Simulation summary

When the Mg2ZrRh(110) surface [P4mm, tetragonal] (9.2 Å film) is calculated with r2SCAN+rVV10, the average DOS within approximately ±0.2 eV of the Fermi level is 0.691 states/eV per atom.
When the (101) surface of Y5Sc4In4 [I4/m] (8.8 Å film) is calculated with vdW-DF3-opt1, the work function Φ is 3.45 eV.
We ran PBEsol on a substitutional manganese impurity at the indium site in wurtzite indium(III) nitride (1 in 18) (remark: doubtful: the moment doesn't fit the electron count, so bands are partly filled on this k-mesh) and found that its total magnetization of the cell is 3.482 μ_B and its maximum local spin moment is 2.757 μ_B.
When neutral interstitial tellurium in W2TiMoTe8 [Pmm2, orthorhombic] (24-atom cell, from the pure elements) is calculated with HSE06 (remark: doubtful: it includes the strain energy of another functional's geometry), the ΔE_f is 2.65 eV.
We ran r2SCAN on a neutral palladium antisite on the aluminum site in Pt2Pd5Al [Pbam, orthorhombic] (32-atom cell) and found that its average nearest-neighbor outward relaxation at the defect site is 0.031 Å and its greatest distance moved by any host atom is 0.058 Å.
When a neutral missing aluminum atom (next to 10 Mg) in BaMg9Al3 [P-1, triclinic] (26-atom cell) is calculated with r2SCAN, the average DOS within approximately ±0.4 eV of the Fermi level is 0.382 states/eV per atom.
Measurements on InVO4 (Cmcm) find a volume of 13.53 Å³/atom (diffraction). We ran SCAN on InVO4 (indium vanadate) [I41/a, tetragonal] and found that its V/N is 10.9 Å³ per atom.
We ran LDA on a neutral missing iridium atom in TiIrAl3 [Pm-3m, cubic] (30-atom cell) and found that its average DOS within approximately ±0.4 eV of the Fermi level is 0.881 states/eV per atom, its total magnetization of the cell is 0.001 μ_B and its maximum local spin moment is 0.001 μ_B.
When a substitutional manganese impurity at the cobalt site (next to 8 Al) in Co4Al3Ge [Pmmm, orthorhombic] (1 in 16) is calculated with HSE06 (remark: doubtful: it includes the strain energy of another functional's geometry), the ΔE_sub is 1.12 eV.
When the Zr3CAs(110) surface [Cmcm, orthorhombic] (6.6 Å film) is calculated with HSE06 (remark: doubtful: it includes the strain energy of another functional's geometry), the surface energy per unit area is 2.27 J m⁻².
When a neutral missing thallium atom (14-fold site) in Tl3FeCl5 [Fmmm, orthorhombic] (36-atom cell) is calculated with PBEsol, the total magnetization of the cell is 17 μ_B and the maximum local spin moment is 3.401 μ_B.
We ran HSE06 on YH6Cu3O6Cl3 [P-3m1, trigonal] (remark: not the ground state) and found that its calculated energy separation between the highest filled and lowest empty states is 3.700 eV and its maximum local spin moment is 0.778 μ_B.
We ran r2SCAN on a substitutional rubidium impurity at the barium site in Ba2HfTaO6 [Fm-3m, cubic] (1 in 8) and found that its cell parameter a is 8.256 Å, its average distance from the dopant site to its 12 nearest neighbors is 2.963 Å and its volume change per atom is -0.392 %.
We ran PBEsol on a neutral missing hafnium atom (site 3 of 3) in Hf3Zr2C3N2 [P1, triclinic] (30-atom cell) and found that its average DOS within approximately ±0.4 eV of the Fermi level is 0.241 states/eV per atom.
When the (100) surface of Y3Fe2B2N3 [I4/mmm] (5.1 Å film) is calculated with vdW-DF2, the average DOS within approximately ±0.2 eV of the Fermi level is 0.585 states/eV per atom, the electron spin polarization in an energy window around E_F is -6.28 % and the maximum local spin moment is 1.876 μ_B.
When a neutral missing cobalt atom in WCo2Ni [P4/mmm, tetragonal] (32-atom cell, from the pure elements) is calculated with PET-OMat-S (machine-learned potential), the ΔE_f is 1.91 eV.
When MgScPtAu [F-43m, cubic] is calculated with PBEsol, the average DOS within approximately ±0.4 eV of the Fermi level is 0.494 states/eV per atom.
When the La2Fe3(10-10) surface [P-3m1, trigonal] (3.5 Å film) is calculated with r2SCAN (remark: doubtful: it includes the strain energy of another functional's geometry), the surface energy per unit area is 1.29 J m⁻².
We ran HSE06 on Bi substituting for W (site 1 of 3) in W2SeTe3 [P-6m2] (1 in 12) (remark: doubtful: a missing or small moment may come from starting with too little spin, or none) and found that its calculated energy separation between the highest filled and lowest empty states is 0.000 eV, its total magnetization of the cell is 0.000 μ_B and its maximum local spin moment is 0.000 μ_B.
When CaMgGe [P4/nmm, tetragonal] is calculated with MS0, the calculated band gap E_g is 0.31 eV.
We ran HISS on the SrMg2Rh2(100) surface [P4/mbm, tetragonal] (7.8 Å film) and found that its calculated band gap E_g is 0.00 eV.
We ran MACE-MPA-0 (machine-learned potential) on Fe3CoPt2Ni6 [Pm] and found that its G_Hill is 88.08 GPa, its VRH-averaged elastic modulus E is 230.1 GPa, its highest Γ-point phonon frequency of the simulation cell is 242.8 cm⁻¹, its energy relative to the composition-weighted average of FePtNi2 and FeCoNi2 in their Pm forms is 2.041 meV per atom, its polycrystalline Poisson's ratio ν (Hill average) is 0.306 and its polycrystalline longitudinal elastic wave velocity v_l is 5.333 km s⁻¹.
When a substitutional cadmium impurity at the copper site in CuInTe2 (copper indium telluride) [Pmn21, orthorhombic] (1 in 8) is calculated with r2SCAN+D3(BJ)-ATM (remark: doubtful), the ΔE_sub is -0.01 eV.
Experiment gives YbPb (P4/mmm) a = 3.596, c = 4.443 Å (diffraction). We ran r2SCAN on YbPb [P4/mmm, tetragonal] (remark: doubtful) and found that its cell parameter a is 3.561 Å and its lattice constant c is 4.468 Å.